Pb5HgS6 (space group C2/m), +0.8% biaxial strain in the (001) plane
functional: PET-MAD-S 1.6 (machine-learned potential)
strain energy per atom: 0.776 meV atom⁻¹
half-trace of the in-plane stress tensor (compression negative): 0.595 GPa

Tl2MnSiTe4 (space group I-42m, No. 121)
functional: MS-B86bl
total magnetic moment per atom: 0.00 μB/atom

Cu3Se2 (space group R32), on the lattice of Pd3Se2
functional: r2SCAN
elastic stiffness constant C33: 39.10 GPa
elastic stiffness constant C44: 7.57 GPa
Poisson's ratio (Voigt–Reuss–Hill average): 0.392
aggregate compressional wave velocity VP: 2.890 km/s
transverse wave speed cT in a polycrystalline solid: 1.219 km/s
θD from the mean sound velocity: 154.0 K

SnPtO4 (space group Cmmm), -1.5% biaxial strain in the (100) plane
functional: r²SCAN+D3(BJ)
strain energy per atom: 10.28 meV atom⁻¹
half-trace of the in-plane stress tensor (compression negative): -9.941 GPa

Sc2InS (space group R-3m, No. 166), uniaxial strain ε = +3% along [1-100]
functional: LDA
calculated band gap: 0.00 eV

γ-Si3N4, (111) biaxial strain, ε = +3%
functional: PBEsol
volume per atom: 8.7 A^3/atom
measured: unstrained Si3N4 (P63/m): volume 10.39 Å³/atom (200 K, diffraction)

LaScPtPdZn4 (space group Amm2, No. 38)
functional: vdW-DF-C09
calculated band gap: 0.00 eV

AuPF6 (space group C2/c, No. 15)
functional: DSH
calculated lowest direct bandgap: 7.625 eV

Co3Ni (space group R-3m, No. 166), (0001) biaxial strain, ε = +3%
functional: MEAM (force field)
strain energy per atom: 20.43 meV atom⁻¹
half-trace of the in-plane stress tensor (compression negative): 9.325 GPa

ordered Sr0.5Ca0.5S2 (space group P4/nbm, No. 125)
functional: r2SCAN
hole effective mass (harmonic mean over directions): 0.492 m_e
median ħω of optical transitions: 6.519 eV

B8 BaO, (10-10) biaxial strain, ε = -1%
functional: HSE06
volume per atom: 20.2 A^3/atom

PuOs2Ge2 (space group I4/mmm, No. 139)
functional: HSE06
calculated band gap: 0.00 eV

La2Ni2O5 (space group C2/c)
functional: PBEsol
DOS within ~0.4 eV of EF: 0.261 states/eV per atom
electron spin polarization in an energy window around EF: -37.17 %
largest local magnetic moment (spin contribution): 0.940 Bohr magnetons

CdI2-type PtSe2
functional: PET-OMAD-S (machine-learned potential)
volume per atom: 19.8 A^3/atom
measured: volume 20.18 Å³/atom (diffraction)

Ta2Co3NiSi4 (space group C222, No. 21), keeping the Hf2Co3NiSi4 lattice
functional: WC
DOS within ~0.2 eV of EF: 0.763 states/eV per atom

Hf4ZrN4 (space group I4/m, No. 87), (001) biaxial strain, ε = -0.5%
functional: r2SCAN
strain perpendicular to the (001) plane: 0.457 %